First-principles data

The neutral Ti vacancy (site 2 of 2) in Ti2NiCoO6 (No. 146) (40-atom simulation cell) was studied in DFT-PBEsol (remark: not the ground state), where its mean outward shift of the defect site's first shell of neighbours equals 0.166 Å and its largest shift of a host atom equals 0.237 Å. A (100) slab of Al2O3 (≈12 Å thick, Al → In substitution at the outermost Al sites) was studied in DFT-PBE, where its theoretical smallest direct gap equals 3.053 eV. Within DFT-PBE, WNbCN (No. 156) is found to have a lattice constant a of 2.940 Å, a lattice constant c of 5.761 Å, a density of 11.65 g/cm³, a mean distance to the nearest neighbour of 2.202 Å and a shortest distance between two atoms of 2.173 Å. Within DFT (LDA), Sn4S7Se (P3m1) is found to have a theoretical widest gap near the Fermi level of 0.608 eV and a theoretical gap between filled and empty levels of 0.608 eV. Within DFT (LDA), the neutral Se self-interstitial in beta-InSe (No. 194) (32-atom supercell at -4.5% equibiaxial strain parallel to (0001), In-rich growth conditions) (remark: doubtful: it includes the strain energy of another functional's geometry) is found to have a formation energy of 1.2 eV. Within PBE+D3(BJ), a sheet of SnSSe (Cm) (1 layer) (remark: doubtful) is found to have an electron affinity of 5.1 eV. Within PET-OMAD-S (machine-learned potential), PbCd3Se4 (No. 221) is found to have a bulk modulus of 64 GPa. Within DFT-r2SCAN, the (010) surface of Al2InGaTe3Se (Immm) (14.6 Å film) is found to have a density of states within about 0.2 eV of the Fermi level of 0.419 states/eV per atom. N substituting for O (next to 1 Hf and 2 Zr) in HfZr2TiO8 (Cmmm) (1 in 16) was studied in DFT-r2SCAN, where its lattice constant a equals 6.809 Å, its lattice constant b equals 6.788 Å, its lattice constant c equals 6.363 Å, its mean distance from the doped site to its 3 nearest neighbours equals 2.132 Å and its change in volume per atom equals 0.921 %. NiCoHfSi2 (No. 119) was studied in DFT-PBE, where its volume equals 14 Å³ per atom. Within PET-MAD-S 1.6 (machine-learned potential), ZnMgHg6S6Se2 (No. 8) is found to have a volume of 26 Å³ per atom. The (11-20) surface plane of Al2AsSb (No. 160) (10.5-Å-thick slab) was studied in r2SCAN+rVV10 (remark: doubtful: it includes the strain energy of another functional's geometry), where its surface energy equals 0.8 J/m². rhombohedral Bi (R-3m) was studied in DFT-PBE, where its volume equals 37 Å³ per atom. When Bi (R-3m) is measured, the volume is 35.07 Å³/atom (78 K, diffraction). SnAg3P7 (No. 11) was studied in DFT-PBEsol (remark: doubtful), where its theoretical smallest direct gap equals 0.567 eV. The neutral Sn vacancy (site 1 of 4) in Sn2SiGe3 (No. 156) (36-atom supercell, referenced to the pure elements) was studied in revTPSS (remark: doubtful: it includes the strain energy of another functional's geometry), where its formation energy equals 1.8 eV. Bi2Sn2Ni3 (No. 12) was studied in DFT (LDA), where its density of states within about 0.2 eV of the Fermi level equals 0.459 states/eV per atom. MoW3Si8 (No. 71) was studied in PET-MAD-S 1.6 (machine-learned potential) (remark: without LO-TO splitting), where its highest zone-center phonon frequency equals 446 cm⁻¹. S substituting for Se (site 4 of 4) in HfZrSe4 (P-3m1) (1 in 24) was studied in DFT-PBEsol (remark: doubtful: it includes the strain energy of another functional's geometry), where its substitution energy equals -0.5 eV. Within PET-MAD-S 1.6 (machine-learned potential), the (001) surface of orthorhombic PtSi (Pnma) (11.8 Å film) is found to have a surface energy of 1.6 J/m². The (0 0 1) surface plane of B1 ScN (11.3-Å-thick slab) was studied in DFT-r2SCAN, where its electron affinity equals 3.3 eV. CrNaSe2 (No. 166) was studied in PET-OMat-S (machine-learned potential), where its volume equals 21 Å³ per atom. In experiments on it, the volume is 20.50 Å³/atom (300 K, diffraction). The (010) surface of TiSi (Cmmm) (12.3 Å film) was studied in DFT-PBEsol, where its work function equals 3.6 eV. orthorhombic ZnSiN2 was studied in BLYP, where its volume equals 11 Å³ per atom. Within DFT-PBEsol, TiSiO4 (No. 150) is found to have a lattice constant a of 5.323 Å, a lattice constant c of 9.283 Å, a density of 2.041 g/cm³, a mean distance to the nearest neighbour of 1.701 Å and a mean distance from Ti to its 4 nearest neighbours of 1.805 Å.